compound	symmetry	case	method	theoretical bandgap [eV]	experiment
CuIr	P4/mmm, #123	-	DFT-PBEsol	0.0	-
ilmenite-type magnesium metastannate	-	-	DFT-PBEsol	2.7	MgSnO3 (phase not stated): optical gap = 3.38 eV (film, direct allowed, spray-deposited from 1:1 Mg:Sn solution, annealed at 500 C, Tauc plot)
CdSb₂O₆	P-31m, #162	-	LDA (VWN)	1.5	optical gap = 3.48 eV (at an unstated temperature, from a diffuse-reflectance Tauc plot, on a powder)
D022 VAl3	I4/mmm	+3% biaxial strain in the (001) plane, other dimensions held	LAK	0.0	-